DFT results

PBEsol predicts that Cu5Ga in Cmmm (-1% biaxial strain in the (001) plane) (remark: without LO-TO splitting) has a highest Γ-point phonon frequency of 241 cm^-1.
r2SCAN gives ZrNb3C3 in R3m (at 3 GPa) (remark: without LO-TO splitting) a highest Γ-point phonon frequency of 662 cm^-1.
r2SCAN predicts that B3 beryllium selenide (under 10 GPa pressure) (remark: without LO-TO splitting) has a highest Γ-point phonon frequency of 572 cm^-1. As measured, BeSe (F-43m) has a highest zone-centre phonon of 501 cm⁻¹ (film, Raman scattering).
PBEsol predicts that CsSbTe$_2$ in R-3m (remark: without LO-TO splitting) has a highest Γ-point phonon frequency of 152 cm^-1.
r2SCAN gives Sn$_5$Ge$_4$Si in Imm2 ([001]–[100] shear strain: +1.5%) (remark: without LO-TO splitting) a highest Γ-point phonon frequency of 346 cm^-1.
PBEsol gives NaMoTl2F6 in Fm-3m (-1% biaxial strain in the (111) plane) (remark: without LO-TO splitting) a highest Γ-point phonon frequency of 529 cm^-1.
PBEsol gives ZrSi$_2$N$_4$ in R3m (remark: without LO-TO splitting) a highest Γ-point phonon frequency of 917 cm^-1.
HSE06+D3 predicts that Au2SnBr6 in R-3 (at 4 GPa) (remark: without LO-TO splitting) has a highest Γ-point phonon frequency of 224 cm^-1.